DFT results

Within r2SCAN+rVV10, K2ZnSnTe4 [I-42m] is found to have a bulk modulus of 22 GPa.
Within r2SCAN, the FeGaMgO4 (001) surface [Imma, No. 74] (remark: may be polar) is found to have a surface energy γ of 1.5 J/m^2.
GeKNaO3 [Pna21, No. 33] was studied in HSE06, where its calculated direct gap Eg^dir equals 5.01 eV and its calculated electronic band gap Eg with SOC included equals 5.01 eV.
Within HSE06, on the structure from r2SCAN, of the electrons alone, at long wavelengths, orthorhombic scandium molybdate is found to have a HSE06 refractive index of 1.731 and a Δn (HSE06) of 0.030.
Cu2O3Ti [Cmc21, No. 36] was studied in r2SCAN, where its ΔEf equals -1.8 eV/atom.
BiO3Sr [P21/c, No. 14] was studied in HSE06 (remark: with a line 94% as strong at 251 cm⁻¹), where its frequency ω of the mode with the highest IR intensity at the HSE06 level equals 431 cm⁻¹.
Within a fit to the RPA's screening (on r2SCAN's bands), Sr-gehlenite (Al2O7SiSr2) [Cmm2, No. 35] is found to have a screening wavenumber of 1.39 Å⁻¹.
Within r2SCAN, the palmierite-type Ba3Nb2O8 (01-15) surface is found to have a surface energy γ of 0.6 J/m^2.
Within r2SCAN, CdDyGa [P-62m, No. 189] is found to have a ΔEf of -0.6 eV/atom.
the Ca2GaN (150) surface [Cmcm, No. 63] was studied in r2SCAN, where its vacuum work function equals 2.9 eV.
Hg2SnSiP4 [I-4] was studied in Boltzmann equation in r2SCAN, where its off-diagonal fraction κOD/κL at room temperature (BTE, r2SCAN) equals 3.02 %, its anisotropy factor κ_lat(max)/κ_lat(min) at room temperature from the BTE with the r2SCAN meta-GGA equals 1.13, its κ_lat along the lowest-conductivity axis (T = 300 K, BTE, r²SCAN) equals 1.72 W/(m K), its average phonon linewidth-to-frequency ratio at room temperature from the Boltzmann transport equation with r2SCAN equals 1.41 % and its isotropic average of the lattice thermal conductivity at room temperature at the r2SCAN level equals 1.88 W/(m K).
Sr2CuO3 [Immm] was studied in r2SCAN+U, where its bulk modulus equals 108 GPa.
Within HSE06, BaSe4Y2 [Pnma, No. 62] is found to have a calculated band gap Eg of 2.2 eV.
AsCuK2 [Cmcm, No. 63] was studied in r2SCAN+rVV10, where its ΔEf equals -0.4 eV/atom.
Within HSE06, HfTe4 [P4/mcc, No. 124] is found to have a ρ_calc of 7.20 g/cm^3 and a formation energy with respect to competing phases of 30 meV per atom.
Within r2SCAN+rVV10, Y2In [P63/mmc] is found to have an atomic volume of 28 Å3/atom. Experimentally, it has a volume of 28.26 Å³/atom (diffraction).
Within HSE06, GeOSr3 [Pnma, No. 62] is found to have a calculated band gap Eg of 0.8 eV.
magnesium orthogermanate (Mg2GeO4) [Imma, No. 74] (temperature: 300) was studied in HSE06, where its lattice thermal conductivity along the most conductive direction at room temperature from the Boltzmann transport equation with HSE06 equals 20.99 W/(m K), its average isotopically pure lattice thermal conductivity at room temperature (BTE, HSE06) equals 19.22 W/(m K), its 4-phonon scattering normalised by total scattering for heat-transporting modes at room temperature (phonon Boltzmann equation, HSE06 hybrid DFT) equals 2.7 %, its cutoff MFP giving half of the total lattice thermal conductivity at room temperature by the BTE with the HSE06 hybrid functional equals 121.7 nm, its phonon thermal conductivity along a at room temperature from the BTE with HSE06 force constants equals 20.99 W/(m K) and its κL along b at room temperature (BTE, HSE06) equals 17.85 W/(m K).
Within r2SCAN, Cr3Cu3Te8 [R-3m, No. 166] is found to have an atomic volume of 25 Å3/atom.
Within r2SCAN+rVV10, from the Fermi surface, ThMnAl [Imma] is found to have an average plasma frequency ωp of 3.68 eV.
Within HSE06, ZnMnFe4O8 [F-43m] is found to have a calculated band gap Eg of 1.7 eV.
NiVO4 [C2/c] (temperature: 300) was studied in Boltzmann equation in r2SCAN, where its mode-averaged phonon linewidth normalized by frequency at room temperature with the r2SCAN meta-GGA equals 1.4 % and its off-diagonal fraction κOD/κL at room temperature (BTE, r2SCAN) equals 2.96 %.
Within r2SCAN, CuLaSi [P63/mmc, No. 194] is found to have a shear modulus of 48 GPa and a modulus of elasticity in tension of 121 GPa.
Within B3LYP, of the electrons alone, at long wavelengths, N3ScY2 [P-3m1, No. 164] is found to have a double refraction of 0.007 and a refractive index of 2.826.
Within Boltzmann equation in r2SCAN+U, MoP2O7 [C2] is found to have a coherence fraction κC/κL at room temperature (r2SCAN+U, BTE) of 3.02 % and a mean phonon Γ/ω at room temperature (r2SCAN+U BTE) of 1.67 %.
the Au2Ca (011) surface [Imma, No. 74] was studied in r2SCAN+rVV10, where its vacuum work function equals 3.8 eV.
maslovite (BiPtTe) (gap: HSE06, wavelength: 193, period: 100, width: 30, height: 300) was studied in Meep, on r2SCAN+rVV10, where its wire-grid extinction ratio (ER) at λ = 193 nm equals 32.3 dB and its wire-grid transmittance T at λ = 193 nm equals 12 %.
Tb2InGe2 [P4/mbm] was studied in r2SCAN, where its shear modulus equals 37 GPa and its modulus of elasticity in tension equals 95 GPa.
BeHg3S4 [I-42m, No. 121] was studied in r2SCAN, quasi-harmonic to first order, where its r²SCAN orientation-averaged coefficient of linear thermal expansion at room temperature equals 6.6 ppm/K, its mean αL (r²SCAN, 300–1000 K) equals 7.6 ppm/K, its r2SCAN-calculated mean Grüneisen constant at room temperature equals 0.78 and its r2SCAN thermal pressure coefficient at room temperature equals 1.29 MPa/K.
AlNa3P2 [Ibam, No. 72] was studied in Boltzmann equation in r2SCAN, where its off-diagonal fraction κOD/κL at room temperature (BTE, r2SCAN) equals 21.17 %, its anisotropy factor κ_lat(max)/κ_lat(min) at room temperature from the BTE with the r2SCAN meta-GGA equals 1.47, its κ_lat along the lowest-conductivity axis (T = 300 K, BTE, r²SCAN) equals 1.34 W/(m K), its average phonon linewidth-to-frequency ratio at room temperature from the Boltzmann transport equation with r2SCAN equals 4.78 % and its directionally averaged lattice thermal conductivity κL at room temperature from the r2SCAN phonon BTE equals 1.58 W/(m K).
Within G0W0 from PBEsol, L12 FePd3 [Pm-3m, No. 221] is found to have an excited-electron lifetime at 2 eV from one-shot GW on top of PBEsol of 2.7 fs, a PBEsol+G₀W₀ inelastic mean free path (IMFP) of 2 eV electrons of 2.8 nm, a PBEsol+G₀W₀ inelastic mean free path (IMFP) of 5 eV electrons of 1.7 nm, an inelastic lifetime τ of 2 eV holes from PBEsol-based G0W0 of 3.2 fs, a hole IMFP at 2 eV from PBEsol-based G0W0 of 0.9 nm and a majority-to-minority electron IMFP ratio λ↑/λ↓ at 2 eV from G₀W₀ with a PBEsol starting point of 6.4.
CdLi2SnTe4 [I-4, No. 82] was studied in HSE06, where its calculated direct gap Eg^dir equals 1.95 eV.